Calculated properties

Within CHGNet 0.3.0 (machine-learned potential), CuInO2 (space group R3m) (at 1.5 GPa) is found to have a volume of 13.9 Å³/atom. When CuInO2 (R-3m) at ambient pressure is measured, the volume is 13.60 Å³/atom (diffraction).
Within PBEsol, intermetallic CaGa2 (space group P6/mmm) (initial structure: P6/mmm) is found to have a volume of 21.2 Å³/atom.
Within PBEsol, Pb5HgS6 (space group P-6m2) is found to have a volume of 30.2 Å³/atom.
wurtzite Si0.5Ge0.5 was studied in Tersoff (force field), where its volume equals 21.3 Å³/atom.
Within PET-OMat-S (machine-learned potential), intermetallic La2CoIn5Ga5 (space group I-4m2) is found to have a volume of 23.9 Å³/atom.
Within PBE, C15 CaNi2 (space group Fd-3m) (-1.2% isotropic strain within the (001) plane) is found to have a volume of 15.4 Å³/atom.
Within PBE, Ni2PI (space group Cm) is found to have a volume of 18.3 Å³/atom.
ordered InSe0.75S0.25 (space group P3m1) (-2% isotropic strain within the (0001) plane) was studied in PBE+D3(BJ), where its volume equals 27.5 Å³/atom.
Within PBE, LiCuHgI4 (space group P222) is found to have a volume of 37.0 Å³/atom.
Within r2SCAN, sodium lithium magnesium fluoride (NaLiMg2F6) (space group Amm2) (pressure: 10 GPa) is found to have a volume of 9.2 Å³/atom.
strontium calcium zirconium oxide (SrCaZr2O6) (space group P4/mmm) was studied in SevenNet-l3i5 (machine-learned potential), where its volume equals 14.6 Å³/atom.
NaInB2C2 (space group P-3m1) (pressure: 3 GPa) was studied in PBEsol, where its volume equals 10.6 Å³/atom.